Calculated properties

## Co4AuSn5 (P4/mmm)
DFT (PBEsol) results
volume: 16.3 Å³/atom

## Fe3CoNi4 (C2/m)
DFT (PBEsol) results
remark: doubtful
density of states within about 0.2 eV of the Fermi level: 0.664 states/eV per atom
spin polarisation near the Fermi level: -44.20 %

## SrP (C2/m)
hybrid DFT (HSE06) results
remark: doubtful: the average over energy may be far from the value at the Fermi level itself, and can even change the other way
density of states within about 0.2 eV of the Fermi level: 0.331 states/eV per atom

## TaNiGe (P4/nmm)
DFT (r2SCAN) results
density: 12.25 g/cm³
mean distance to the nearest neighbour: 2.453 Å
lattice constant a: 3.610 Å
lattice constant c: 6.495 Å
shortest distance from Ni to another atom: 2.356 Å

## zirconium trisulphide (P21/m), -1.5% [001] uniaxial strain
rev-vdW-DF2 results
hole mass (harmonic mean over directions): 0.686 m_e
energy relative to the unstrained cell: 0.824 meV/atom
uniaxial stress, positive in tension: -0.748 GPa
observed: unstrained ZrS3 (P21/m): hole mass = 0.87 m_e (along b, nano-ARPES)

## Ba5BiPO2 (Cm)
SevenNet-0+D3(BJ) (machine-learned potential) results
bulk modulus: 34 GPa

## VMnPd6 (P4/mmm)
MACE-MPA-0 (machine-learned potential) results
volume: 15.1 Å³/atom

## theta-Al2Cu, -2.25% uniaxial deformation along [100], cell otherwise fixed
DFT (r2SCAN) results
density of states within about 0.2 eV of the Fermi level: 0.314 states/eV per atom
energy relative to the unstrained cell: 4.372 meV/atom
uniaxial stress, positive in tension: -4.575 GPa

## Zr2TiSi2 (P4/mbm)
optB86b-vdW results
remark: doubtful: it includes the strain energy of another functional's geometry
formation energy: -0.86 eV/atom

## CrVNbN3 (I4mm)
DFT (PBEsol) results
remark: doubtful
formation energy: -0.96 eV/atom

## C5FeS5 (C2/c)
DFT (r2SCAN) results
calculated band gap: 2.14 eV

## C40 vanadium disilicide, +1% [0001] uniaxial strain
DFT (PBEsol) results
density of states within about 0.2 eV of the Fermi level: 0.605 states/eV per atom
energy relative to the unstrained cell: 1.752 meV/atom
uniaxial stress, positive in tension: 4.293 GPa

## Cs2LiAlH6 (Fm-3m), in the Rb2LiAlH6 lattice
DFT (PBEsol) results
calculated band gap: 2.42 eV

## GaBiSe4 (Cmmm)
SCAN+rVV10 results
remark: doubtful: it relaxed to a cell whose proportions differ from the given one's by over 8%
formation energy: 0.03 eV/atom

## Ti3C2N (Immm), at 6 GPa
AM05 results
calculated band gap: 0.00 eV

## Mg2Ga (P-62c)
DFT-LDA results
density of states within about 0.4 eV of the Fermi level: 0.358 states/eV per atom

## K2NaFeBr6 (Fm-3m)
DFT (PBEsol) results
remark: not the ground state
Poisson's ratio (Hill average): 0.386
longitudinal speed of sound in a polycrystal: 2.759 km/s
transverse speed of sound in a polycrystal: 1.189 km/s
elastic Debye temperature: 128.2 K

## Fe3In (P63/mmc), ferromagnetic alignment
PBEsol+SOC results
density of states within about 0.2 eV of the Fermi level: 0.619 states/eV per atom
largest spin moment on one atom: 2.243 μB
largest orbital moment on one atom, in size: 0.058 μB

## LiLuNiSi (F-43m)
DFT-LDA results
electron effective mass: 0.70 m_e

## DyInCu3Au (R3m)
MACE-MPA-0 (machine-learned potential) results
elastic constant C44: 28.92 GPa
Poisson's ratio (Hill average): 0.355
longitudinal speed of sound in a polycrystal: 3.624 km/s
transverse speed of sound in a polycrystal: 1.720 km/s
elastic Debye temperature: 224.0 K

## Ba2NiCuAs2 (P-6m2)
MACE-MPA-0 (machine-learned potential) results
formation energy: -0.74 eV/atom

## RuAl2 (Pnma)
PET-OMat-S (machine-learned potential) results
shear modulus (Hill average): 81.71 GPa
Young's modulus (Hill average): 209.2 GPa
energy relative to the Fddd structure: 48.47 meV/atom
Poisson's ratio (Hill average): 0.280
longitudinal speed of sound in a polycrystal: 6.634 km/s
transverse speed of sound in a polycrystal: 3.667 km/s

## Hf4BC3 (Pm-3m)
SevenNet-0 (machine-learned potential) results
lowest optical phonon at the zone centre (negative if imaginary): 106.3 cm⁻¹

## ScPdSn (P-62m), +2% uniaxial deformation along [0001], cell otherwise fixed
LAK results
density of states within about 0.2 eV of the Fermi level: 0.316 states/eV per atom